Computed values

DFT (LDA) run on In2AsSb [P3m1], (11-20) surface, 9.1 Å film finished: CBM depth below vacuum = 4.33 eV
r2SCAN+D3(BJ) run on aluminum monoselenide (AlSe) [P-6m2], P dopant on a Se site (P_Se) (site 2 of 2), 1 in 16 finished: substitution energy = 1.76 eV
DFT (LDA) run on L12 AlFe3 [Pm-3m], (111) surface, 8.3 Å film finished: electron work function = 4.88 eV
DFT (r2SCAN) run on HfZrTiN3 [P3m1], P substituting for N (next to 3 Hf and 3 Zr), 16.7% P finished: a-axis lattice constant = 3.224 Å, c-axis length = 8.014 Å, average of the 6 shortest interatomic distances from the doping site = 2.601 Å, atomic volume change ΔΩ/Ω0 = 8.576 %
DFT-PBE run on CuAgGa2Se4 [I-4] finished: cell volume per atom = 24.3 Å³/atom
PET-OMat-S (machine-learned potential) run on CNNbTa [R3m] finished: formation energy per atom = -0.83 eV atom⁻¹
DFT (LDA) run on technetium (Tc), (0001)-oriented slab, about 9 Å thick, with Re for the outermost Tc finished: DOS within ~0.2 eV of EF = 0.761 states/eV per atom
revTPSS run on Ge2MoNbSi2 [P1] finished: calculated electronic band gap = 0.00 eV
DFT-PBEsol run on Co [Fm-3m], neutral H interstitial, 27-atom cell finished: DOS within ~0.4 eV of EF = 1.104 states/eV per atom, spin polarisation near the Fermi level = -60.50 %, cell spin magnetic moment = 43.12 μ_B, maximum local spin moment = 1.650 μ_B
PBE+D2 run on MoSeTe [P-3m1], sheet, 1 layer (remark: doubtful) finished: ionization potential = 5.49 eV
HSE06@PBE run on cubic SrF2 [Fm-3m], (110) surface, 12.2 Å film finished: ionization potential = 8.26 eV [measured: SrF2 (Fm-3m): ionisation energy 10.96 eV (printed as work function, counted from valence band top)]
optB88-vdW run on 3R-molybdenum disulfide, freestanding sheet, 1 layer finished: ionization potential = 6.05 eV [measured: MoS2 (2H monolayer, P63/mmc): ionisation energy 6.02 eV (monolayer, UPS)]
DFT-PBEsol run on lanthanum yttrium nitride LaY2N3 [P-3m1], S dopant on a N site (S_N) (next to 3 La and 3 Y), 1 in 12 finished: substitution energy = -0.64 eV
r2SCAN+rVV10 run on cadmium (Cd) [I4/mmm], (100) surface, 13.4 Å film finished: electron work function = 3.99 eV [measured: Cd (hcp (A3), P63/mmc): work function 3.92 eV (thermionic)]
rev-vdW-DF2 run on Bi2I2MnP2 [R-3m] finished: a-axis lattice constant = 4.048 Å, c-axis length = 40.94 Å, crystallographic density Dx = 6.762 g/cm³, average distance from each atom to its closest neighbor = 2.887 Å, average interlayer spacing = 13.65 Å
DFT (r2SCAN) run on Ag [R-3m], (10-11) surface, 4.9 Å film finished: surface energy σ = 0.92 J m-2 [measured: Ag (Fm-3m): mean surface energy 1.14 J/m² (crystal-vapour)]
DFT-PBEsol run on SSeW, neutral S-site vacancy (V_S) in a sheet, 36-atom cell (remark: doubtful) finished: ionization potential = 5.08 eV
DFT-PBE run on Ni-Cu compound NiCu2 [I4/mmm], (001) surface, 5.3 Å film (remark: doubtful) finished: DOS within ~0.2 eV of EF = 0.733 states/eV per atom
HSE06@PBE run on O4SiSn [Cmmm], (010) surface, 6.4 Å film finished: calculated smallest direct gap = 3.373 eV
DFT-PBE run on Ba3SrIn2Ta2O12 [I4mm] finished: crystallographic density Dx = 7.227 g/cm³, average distance from each atom to its closest neighbor = 2.193 Å, a-axis lattice constant = 5.878 Å, c-axis length = 17.07 Å, mean interatomic distance between barium and its 12 nearest neighbouring atoms = 2.979 Å, mean interatomic distance between strontium and its 12 nearest neighbouring atoms = 2.966 Å
HSE06@PBE run on t-zirconia finished: calculated electronic band gap = 6.11 eV [measured: band gap 5.8 eV (tetragonal)]
hybrid DFT (HSE06) run on potassium fluoride (KF), (110)-oriented slab, about 11 Å thick, with Na for the outermost K finished: ionization potential = 7.80 eV
DFT (r2SCAN) run on hafnium oxide (HfO2), (001)-oriented slab, about 10 Å thick finished: CBM depth below vacuum = 2.00 eV
SCAN run on cobalt nickel silicide Co3NiSi2 [Pm] finished: calculated electronic band gap = 0.00 eV